Computed values

BaBS3 [P1] | DFT (r2SCAN) | calculated band gap 2.03 eV
MgZn3Te4 [I-42m] | TASK | calculated band gap 2.79 eV [experimental value: MgZn3Te4 (alloy, F-43m): band gap = 2.4 eV (UV-vis-NIR transmittance)]
RbNa2Bi [Pmmn] | r2SCAN+rVV10 (remark: without spin-orbit coupling) | calculated band gap 0.27 eV
Zn2GeSe4 [I-42m] | hybrid DFT (HSE06) | calculated band gap 2.55 eV
Ra3Ru2O7 [I4/mmm] | DFT (r2SCAN) | calculated band gap 0.00 eV
Fe2P5O16 [P2/c] | DFT (r2SCAN) | calculated band gap 0.00 eV
Zn8P8TeSe8S15 [P1] | hybrid DFT (HSE06) | calculated band gap 2.53 eV
Ti4VSi3 [I4/mcm] | DFT (r2SCAN) | calculated band gap 0.00 eV